Computed values

At the PBEsol level, Cd₃F₂Br₄ (I4/mmm) (+2.4% biaxial strain in the (001) plane, other dimensions held) shows an average nearest-neighbour interatomic distance of 2.415 Å, a minimum first-shell coordination distance d_min of F of 2.119 Å and a longest center-to-vertex distance in the F coordination polyhedron of 2.119 Å.

At the PBEsol level, Al₂Sc₃N₅ (R3̄m) shows a hole conductivity effective mass (directional harmonic mean) of 0.440 mₑ.

According to LDA, TiCl₂ (P3̄m1) (remark: doubtful) has a largest atomic spin magnetic moment of 0.000 Bohr magnetons.

At the PET-OMAD-S (machine-learned potential) level, GeSnSbCl (Amm2) shows a lowest ω_opt(Γ) (< 0 if imaginary) of 42.39 cm⁻¹.

According to PBE, BaPbSn2O6 (P4/mmm) (remark: without LO-TO splitting) has a highest Γ-point phonon frequency of 681 cm⁻¹.

At the PET-OMat-S (machine-learned potential) level, NbTaC₂ (P4/mmm) shows a G_VRH of 166.8 GPa, a Hill-averaged Young's modulus of 422.1 GPa, a c11 of 511.4 GPa, a c12 of 247.2 GPa, a c13 of 141.9 GPa and a c33 of 617.6 GPa.

According to SevenNet-0 (machine-learned potential), Sn3Si2GeS12 (P1) has an incompressibility of 21 GPa.

According to PBE, hexagonal La₂O₂S (+0.75% biaxial strain in the (0001) plane) has an energy relative to the unstrained structure of 1.054 meV/atom and an average in-plane stress (tensile positive) of 1.234 GPa.

According to PBEsol, zincblende SiGe (+1.5% biaxial strain in the (001) plane) has an energy relative to the unstrained structure of 4.242 meV/atom and an average in-plane stress (tensile positive) of 2.151 GPa.

At the WC+SOC level, B2 AlRh (remark: doubtful) shows a mean Fermi speed of 5.338 10⁵ m/s.

According to PBEsol, Al₂GaInN₄ (Cm) (-1.2% uniaxial strain along [010]) has an atomic volume of 11.8 A^3/atom.

At the MACE-MPA-0 (machine-learned potential) level, AuCoMn₂Ge₂ (P6̄m2) (remark: not the ground state) shows an incompressibility of 119 GPa.

At the LDA level, Cd₃SeTe₂ (P3m1) (at 6 GPa) shows a lattice constant a of 4.312 Å, a c-axis length of 10.53 Å, a volumetric mass density of 6.575 g/cm^3, an average nearest-neighbour interatomic distance of 2.612 Å, a minimum first-shell coordination distance d_min of Te of 2.675 Å and a longest center-to-vertex distance in the Te coordination polyhedron of 2.700 Å.

According to LDA, SnSiO₄ (I4₁md) has a calculated VBM–CBM gap of 1.88 eV.

According to rSCAN, InPdAu₂ (P4/mmm) (remark: doubtful: it includes the strain energy of another functional's geometry) has a ΔEf of -0.30 eV per atom.

At the MACE-MPA-0 (machine-learned potential) level, hexagonal BaTiO3 (P63/mmc) (-3% biaxial strain in the (0001) plane) shows an energy relative to the unstrained structure of 24.44 meV/atom and an average in-plane stress (tensile positive) of -10.15 GPa.

According to LDA, TiWS3Te (P3m1) has a calculated VBM–CBM gap of 0.00 eV.

At the EAM (force field) level, AlZr (P4/mmm) (+1.6% uniaxial strain along [001]) shows an atomic volume of 21.0 A^3/atom.

According to PET-MAD-S 1.6 (machine-learned potential), Nb₄TaN₅ (Cm) (-3% uniaxial strain along [001]) has an energy relative to the unstrained structure of 16.68 meV/atom and a σ_uniaxial (tensile > 0) of -16.77 GPa.

At the PBE level, MgNiO2 (P3m1) (on the lattice of FeNiO2) shows an average nearest-neighbour interatomic distance of 2.123 Å and a mean bond length between the Mg site and its 6 nearest neighbours of 2.123 Å.

According to PBEsol, Zn₂HgBeTe₄ (Pm) (+4.5% biaxial strain in the (001) plane) has an atomic volume of 29.5 A^3/atom.

According to PBE+D3(BJ), BeBrCl (Pbam) has a calculated lowest direct band-gap energy E_dir of 5.963 eV.

Experiment gives FeBaO3 (R3m) a volume of 13.08 Å³/atom (293 K, diffraction). At the SevenNet-0 (machine-learned potential) level, cubic FeBaO₃ shows an atomic volume of 13.1 A^3/atom.

As measured, unstrained BAs (cubic (zinc blende), F-43m) has a band gap of 1.82 eV (single crystal, 300 K, UV-visible absorption). At the PBE0@PBE level, cubic BAs (F-43m) (+1.12% shear strain between [001] and [110]) shows a calculated VBM–CBM gap of 2.39 eV.

Experiment gives MgS (Fm-3m) a volume of 17.61 Å³/atom (diffraction). According to PBE, niningerite (MgS) has an atomic volume of 17.8 A^3/atom.

According to PBEsol, a sheet of PbSb2Te4 has a valence band maximum below the vacuum level of 5.06 eV.

At the RPBE level, HfNb2O6 (P-3m1) (remark: doubtful) shows a density of states N(E) averaged over approximately EF ± 0.2 eV of 0.254 states/eV per atom.

At the PBE level, In2GaN3 (Cm) (+1.2% uniaxial strain along [001]) shows an atomic volume of 14.6 A^3/atom.

At the PBEsol level, ZnLa₂SiO₆ (P4/mmm) (remark: doubtful) shows a hole conductivity effective mass (directional harmonic mean) of 0.657 mₑ.

At the r²SCAN+rVV10 level, Sc2InGaO6 (P-6m2) (at 1.5 GPa) shows a calculated VBM–CBM gap of 3.01 eV.

At the MACE-MPA-0 (machine-learned potential) level, Sn₂Ni₂ZrHf (R3m) (+4.5% biaxial strain in the (11-20) plane) shows an energy relative to the unstrained structure of 50.40 meV/atom and an average in-plane stress (tensile positive) of 8.581 GPa.

According to HSE06, Hg₂STe (P4̄m2) (on the lattice of Cd2STe) has a calculated VBM–CBM gap of 0.00 eV.